PbBi12O20 sillenite: calculated and measured properties

Volume
- calculated, HSE06: 16.65 Å³/atom
- calculated, r2SCAN: 16.52 Å³/atom
- experiment: 16.52 Å³/atom (293 K, diffraction)